Simulation summary

EAM (force field) gives tungsten (W) (Im-3m, No. 229) (-0.5% biaxial strain in the (110) plane) a strain energy of 1.409 meV per atom and a mean in-plane stress σ_∥ (positive = tensile) of -2.956 GPa.

DFT (LDA) gives Ge3C (P3m1, No. 156) (+0.8% biaxial strain in the (0001) plane) (remark: doubtful) an average v_F of 4.316 10⁵ m/s.

PBE0 predicts that rock-salt lead(II) telluride (Fm-3m, No. 225) (+1% biaxial strain in the (001) plane) has a calculated minimum direct band gap of 1.752 eV. Experiment gives unstrained PbTe (rocksalt, Fm-3m) a smallest direct gap of 0.32 eV (300 K, direct).

DFT (PBEsol) predicts that Ti2RhAl (P4/mmm, No. 123) has a D(E) averaged from about 0.2 eV below to about 0.2 eV above E_F of 1.101 states/eV per atom and an average v_F of 2.828 10⁵ m/s.

SevenNet-l3i5 (machine-learned potential) gives ReMoO6 (P4/nmm, No. 129) an atomic volume of 14.2 Å^3/atom.

DFT (PBE) predicts that NbMoN2 (P-3m1, No. 164) (+2% uniaxial strain along [0001]) has a D(E) averaged from about 0.2 eV below to about 0.2 eV above E_F of 0.416 states/eV per atom, a strain energy of 8.515 meV per atom and an applied uniaxial stress (σ > 0 for tension) of 13.24 GPa.

revPBE+D3 predicts that Cd2AsI (P3m1) (+3% shear strain between [0001] and [1-100]) has a softest optical mode frequency at q = 0 (negative if unstable) of 30.14 1/cm.

DFT (PBE) gives RbMg2BO3F2 (R32) an average electron effective mass of 0.57 m0.

DFT (PBE) predicts that Ba2In2O5 (Ima2) has an atomic volume of 17.6 Å^3/atom. When it is measured, the volume is 16.97 Å³/atom (diffraction).

WC predicts that yttria (Y2O3) (R-3c, No. 167) (-1.6% biaxial strain in the (11-20) plane) has an average electron effective mass of 0.50 m0.

DFT (PBE) predicts that ErCo9In2 (P63/mmc, No. 194) has an atomic volume of 13.8 Å^3/atom.

DFT (r2SCAN) gives PbRuO4 (Cmmm, No. 65) a D(E) averaged from about 0.4 eV below to about 0.4 eV above E_F of 0.197 states/eV per atom and a maximum site-projected spin moment of 1.583 μB.

GLLB-SC predicts that rutile-type calcium bromide (at 1 GPa) has a calculated minimum direct band gap of 8.055 eV.

DFT (PBEsol) predicts that HfNbN2 (C2/m, No. 12) (C2/m order) has a D(E) averaged from about 0.4 eV below to about 0.4 eV above E_F of 0.361 states/eV per atom and an energy difference ΔE with respect to the Cm ordered configuration of -5.556 meV per atom.

GFN1-xTB (tight binding) gives HfSi5N8 (I-4, No. 82) (remark: doubtful: the cell is unstable against strain in DFT) a bulk modulus K of 189 GPa.

DFT (PBE) gives TiNbRu2 (Pmma, No. 51) (+1% biaxial strain in the (001) plane) an atomic volume of 15.4 Å^3/atom.

DFT (PBE) predicts that cubic SRO (remark: not the ground state) has a magnetization M of 0.41 μ_B/atom. Experimentally, SrRuO3 (orthorhombic) has a saturation moment per atom of 0.28 μB (low temperature).

PET-MAD-S 1.6 (machine-learned potential) predicts that SiGe (P3m1) has a formation energy of 0.01 eV/atom.

r2SCAN+D3(BJ) predicts that nevskite (bismuth monoselenide) (+1% biaxial strain in the (0001) plane) has a strain energy of 1.449 meV per atom and a mean in-plane stress σ_∥ (positive = tensile) of 0.778 GPa.

PBE+D3(BJ) predicts that TaReS2Te2 (P3m1, No. 156) (-0.75% biaxial strain in the (0001) plane) has an a-axis length of 3.369 Å, a c lattice constant of 12.55 Å, a ρ of 9.242 g/cm^3, an average nearest-neighbour interatomic distance of 2.530 Å, a shortest bond length from Ta to its first coordination sphere of 2.457 Å and a maximum first-shell Ta–neighbour separation r_max of 2.767 Å.

DFT (PBE) gives NbPdCo2Si4 (Pm) (at 8 GPa) a D(E) averaged from about 0.2 eV below to about 0.2 eV above E_F of 0.471 states/eV per atom.

DFT (PBE) gives hcp cobalt (P63/mmc, No. 194) (remark: doubtful) an average v_F of 3.325 10⁵ m/s.

PBE+D3(BJ) gives HfF2I2 (Cmmm) (-0.8% uniaxial strain along [100]) a strain energy of 0.997 meV per atom and an applied uniaxial stress (σ > 0 for tension) of -1.157 GPa.

DFT (PBEsol) predicts that PbSnHf2O6 (P4/mmm, No. 123) (at 9 GPa) has an atomic volume of 13.2 Å^3/atom.